Task: estimate the DFT (PBEsol) result for LaPb3 in Pm-3m.
Answer: intraband plasma frequency ωp (isotropic average) 6.599 eV, direction-averaged resistivity scaling figure of merit (ρ0λ) 10.41 10⁻¹⁶ Ω m², ν (Hill average) 0.310, longitudinal wave speed cL in a polycrystal 2.833 km/s, polycrystalline transverse sound velocity 1.486 km/s and θD^el 160.9 K

Task: estimate the DFT (PBEsol) result for cubic ordered Sn0.5Si0.5O2 in F-43m (external pressure of 2 GPa).
Answer: V/N 22.1 Å³ per atom

Task: estimate the PW91 result for a sheet of Pb1 S1 Se1 Sn1 (+1.5% in-plane biaxial strain) (remark: doubtful).
Answer: EA 3.42 eV

Q: What does WC give for trigonal ordered PbGe0.5Sn0.5 in P3m1?
A: The density of states within about 0.2 eV of the Fermi energy is 0.584 states/eV per atom and the mean carrier speed at the Fermi energy is 7.335 10⁵ m/s.

Q: What does PBE+D3(BJ) give for monoclinic ordered TiS0.5SeTe0.5 in Cm (same cell size and shape as Hf2SSe2Te) (remark: doubtful)?
A: The density of states within about 0.2 eV of the Fermi energy is 0.238 states/eV per atom.

Task: estimate the r²SCAN+D3(BJ) result for Hg2SO4 in P2/c (-3% biaxial strain in the (001) plane).
Answer: directional harmonic mean hole mass ⟨1/mh*⟩⁻¹ 0.512 mₑ, strain energy 5.709 meV/atom and mean in-plane stress (negative in compression) -1.521 GPa

Q: What does DFT (PBEsol) give for orthorhombic As3 Bi1 Ga4 in Pmm2 (external pressure of 2 GPa)?
A: The maximum first-shell As–neighbour separation r_max is 2.463 angstrom and the volumetric change is -3.057 %.

Q: What does DFT (PBE) give for trigonal C2 Hf1 Si1 in P3m1 ((0001) in-plane biaxial strain of +1.5%)?
A: The mean in-plane stress (negative in compression) is 4.727 GPa.

Task: estimate the r²SCAN+rVV10 result for cubic ZrO2 in Fm-3m (at 3 GPa).
Answer: directional harmonic mean hole mass ⟨1/mh*⟩⁻¹ 0.704 mₑ

Task: estimate the r2SCAN meta-GGA result for a sheet of P (-0.8% uniaxial strain along the shortest lattice vector).
Answer: IP 5.11 eV

Task: estimate the PBE+D3(BJ) result for zinc-blende CdTe in F-43m (+0.5% uniaxial strain along [111]) (remark: without LO-TO splitting).
Answer: top zone-centre optical mode 144 cm^-1
In experiments on unstrained CdTe (F-43m), the highest zone-centre phonon is 141 cm⁻¹ (Raman scattering).

Q: What does DFT-LDA give for trigonal ordered MoS1.5Se0.5 in P-3m1 ((0001) in-plane biaxial strain of +3%)?
A: The V/N is 18.5 Å³ per atom.

Task: estimate the PET-OMat-S+D3(BJ) (machine-learned potential) result for Sc4GaAl2N7 in R3m.
Answer: V/N 10.1 Å³ per atom

Task: estimate the DFT (PBE) result for orthorhombic ordered ZnS0.25Se0.375Te0.375 in Pmm2.
Answer: mass density 5.702 g/cc, avg. NN distance rNN 2.521 angstrom, unit-cell parameter a 3.659 angstrom, unit-cell parameter b 7.459 angstrom, c lattice constant 12.88 angstrom and average first-shell bond length around the Zn site 2.794 angstrom

Q: What does PBE0@PBE give for GaAlO3 in R3c?
A: The computed Eg is 6.42 eV.
Experimentally, GaAlO3 (alloy, R-3c) has a band gap of 6.45 eV (film, XPS energy-loss onset).

Q: What does MACE-MPA-0 (machine-learned potential) give for GdCo4B4 in P42/nmc?
A: The V/N is 9.8 Å³ per atom.

Task: estimate the r2SCAN meta-GGA result for monoclinic O7 Sc2 Ti2 in C2/m (remark: doubtful).
Answer: directional harmonic mean hole mass ⟨1/mh*⟩⁻¹ 1.373 mₑ

Q: What does PET-OMAD-S (machine-learned potential) give for tetragonal La1 Li3 in P4/mmm?
A: The V/N is 26.9 Å³ per atom.

Q: What does DFT (PBEsol) give for CsCl-type KBr (remark: doubtful)?
A: The avg. NN distance rNN is 3.404 angstrom and the average distance from the K site to its 8 nearest neighbors is 3.404 angstrom.

Q: What does DFT (PBE) give for monoclinic Co1 Fe2 Mn1 Ni8 in C2/m (uniaxial [100] strain of +2%)?
A: The maximum first-shell Mn–neighbour separation r_max is 2.548 angstrom and the average transverse strain is -0.502 %.

Q: What does DFT (PBEsol) give for HfTi3S8 in Cm?
A: The mass density is 3.972 g/cc, the avg. NN distance rNN is 2.335 angstrom, the unit-cell parameter a is 11.30 angstrom, the unit-cell parameter b is 4.837 angstrom, the c lattice constant is 9.748 angstrom and the lattice parameter β (conventional cell) is 114.8 °.

Q: What does LAK give for tetragonal Al3 La2 O9 Y1 in P4/mmm ((001) in-plane biaxial strain of +0.75%)?
A: The computed Eg is 3.75 eV.

Task: estimate the MACE-MPA-0 (machine-learned potential) result for monoclinic Ca1 O3 Zr1 in Cm ((010) in-plane biaxial strain of -1.6%).
Answer: V/N 13.3 Å³ per atom
In experiments on unstrained Ca1 O3 Zr1 (Pm-3m), the volume is 12.99 Å³/atom (diffraction).

Task: estimate the HSE06 hybrid DFT result for karrooite (MgTi2O5) (external pressure of 5 GPa).
Answer: computed Eg 4.43 eV
Experimentally, MgTi2O5 (pseudobrookite, Cmcm) at ambient pressure has a band gap of 3.4 eV.

Q: What does WC give for rhombohedral Au1 Cr1 O2 in R-3m (same cell size and shape as AgCrO2)?
A: The total magnetic moment per atom is 0.75 μB per atom.

Task: estimate the PET-OMAD-S (machine-learned potential) result for rhombohedral ordered Ga0.25Al0.75Sb0.5As0.5 in R3m.
Answer: E_f -0.22 eV atom⁻¹

Q: What does DFT (PBEsol) give for tetragonal Ce1 Ru2 Si2 in I4/mmm (uniaxial [100] strain of -2%)?
A: The c lattice constant is 9.636 angstrom, the mass density is 8.035 g/cc, the avg. NN distance rNN is 2.511 angstrom, the shortest Si–neighbor distance in the first coordination shell is 2.357 angstrom, the maximum first-shell Si–neighbour separation r_max is 2.517 angstrom and the average transverse strain is 0.724 %.
Experimentally, unstrained Ce1 Ru2 Si2 (body-centred tetragonal ThCr2Si2 type, I4/mmm) has a = 4.197, c = 9.797 Å (diffraction).

Q: What does GFN1-xTB (tight binding) give for wurtzite InN in P63mc (+0.8% biaxial strain in the (0001) plane)?
A: The strain energy is 0.921 meV/atom and the mean in-plane stress (negative in compression) is 1.058 GPa.

Task: estimate the PBE+D3 result for NaCl-type CsCl (remark: doubtful).
Answer: computed Eg 5.08 eV
In experiments on CsCl (CsCl type, Pm-3m), the band gap is 8.3 eV (mostly low-temperature values).

Q: What does LDA (VWN) give for trigonal Nb1 S3 Se1 W1 in P3m1?
A: The density of states within about 0.2 eV of the Fermi energy is 0.460 states/eV per atom.

Task: estimate the DFT (PBEsol) result for TaNbN2 in P-6m2 (at 3 GPa).
Answer: unit-cell parameter a 2.944 angstrom, c lattice constant 5.520 angstrom, mass density 12.10 g/cc, avg. NN distance rNN 2.188 angstrom, shortest N–neighbor distance in the first coordination shell 2.186 angstrom and maximum first-shell N–neighbour separation r_max 2.193 angstrom

Q: What does DFT (PBEsol) give for a sheet of Hf1 S2 (same cell size and shape as HfSe2)?
A: The IP is 6.55 eV.